formula & space group & case & experiment & theory & theoretical band gap E$_{g}$ [eV] \\
\hline
B2 FeCo & #221 & -1% biaxial strain parallel to (111) & unstrained FeCo (phase not stated): band gap = 0 eV (metallic, no gap) & DFT-HSE06 & 0.00 \\
ZnMgO$_{2}$ & #59 & -0.75% biaxial strain parallel to (100) & ZnMgO2 (alloy, P63mc): band gap = 4.5 eV (film) & TPSS & 2.50 \\
AlGa$_{3}$P$_{4}$ & #6 & - & - & PBE0-1/3 & 3.37 \\
Ni$_{2}$ZrSi$_{2}$ & #139 & P = 5 GPa & - & DFT (LDA) & 0.00 \\
AgTi$_{2}$Zr$_{3}$ & #123 & - & - & DFT-r2SCAN & 0.00 \\
AuLaTe & #129 & - & - & HISS & 0.00 \\
Zr$_{4}$HfS$_{3}$Se$_{7}$ & #156 & - & - & HSE06+D3(BJ) & 1.01 \\
MoCrNb & #74 & - & - & DFT (LDA) & 0.00 \\
YHf2NbO8 & I-4 & - & - & DFT-HSE06 & 5.04 \\
PbIn$_{2}$Br$_{6}$ & #146 & - & - & DD-r²SCANH+SOC & 3.55 \\
Al$_{2}$Nb$_{2}$Zr & #127 & - & - & vdW-DF2 & 0.00 \\
AlGa$_{3}$PSb$_{3}$ & #8 & - & - & B1WC & 0.78 \\